Simulation summary

[HSE] molybdenum ferrite (Fe₂MoO₄) (P4₁22, tetragonal): calculated bandgap energy = 1.35 eV
[HSE] SmSI-type hafnium chloronitride: calculated bandgap energy = 3.20 eV [lab value: band gap 3.5 eV (β, indirect, approximate)]
[HSEsol] Ba₂ZnSe₃ (Pnma, orthorhombic): calculated bandgap energy = 2.49 eV
[GGA-PBE] Zr₉Os₈Cl₂ (P-4m2, tetragonal): calculated bandgap energy = 0.00 eV
[GGA-PBE] TiAl₂Si (I-4m2, tetragonal): calculated bandgap energy = 0.00 eV
[r²SCAN] U₅Si₂B₄ (Immm, orthorhombic): calculated bandgap energy = 0.00 eV
[HSE] Ba2YGaTe5 (Cmc21): calculated bandgap energy = 1.08 eV [lab value: band gap 1.08 eV (powder, diffuse reflectance)]
[r²SCAN] MnPdF6 (R-3): calculated bandgap energy = 1.59 eV
[HSE] NbSeBr (C2/m): calculated bandgap energy = 0.00 eV
[HSE] Os₃Sb₂As₄ (P2₁/c, monoclinic): calculated bandgap energy = 1.07 eV
[an optimally tuned hybrid with spin-orbit coupling] CsScS₂ (I-42d, tetragonal): calculated bandgap energy = 4.95 eV
[HSE] CsNa₂Pb₂Cl₇ (I4/mmm, tetragonal): calculated bandgap energy = 3.05 eV
[r²SCAN] Ra2PbTeO6 (R-3): calculated bandgap energy = 2.33 eV
[GW (G0W0 from r2SCAN)] LiBePO4 (Pna21): calculated bandgap energy = 9.93 eV
[PBE0] Li₂BeOF₂ (Cmc2₁, orthorhombic): calculated bandgap energy = 8.53 eV
[r²SCAN] BeCrN₂ (P6₃mc, hexagonal): calculated bandgap energy = 0.39 eV
[HSE] barium titanium trisulfide (BaTiS₃) (Cmc2₁, orthorhombic): calculated bandgap energy = 0.78 eV [lab value: BaTiS3 (quasi-1D hexagonal, P63cm): band gap 0.35 eV (polarised infrared transmission)]
[r2SCAN+D4] Hg₃F₂ (Cmce, orthorhombic): calculated bandgap energy = 1.31 eV
[r2SCAN+U] CrOsO₄ (Pnc2, orthorhombic): calculated bandgap energy = 0.35 eV
[r2SCAN+rVV10] strontium dihydroxide (Sr(OH)₂) (P6₃mc, hexagonal): calculated bandgap energy = 4.21 eV
[r2SCAN+rVV10] NiFeO₃ (R32, rhombohedral): calculated bandgap energy = 0.00 eV
[DD-r2SCANH with spin-orbit coupling] Rb3As7 (Cm): calculated bandgap energy = 2.65 eV
[HSE] Na2ZnO2 (P21/c): calculated bandgap energy = 2.88 eV
[r2SCAN+rVV10] calcium metavanadate (CaV₂O₆) (C2/c, monoclinic): calculated bandgap energy = 2.72 eV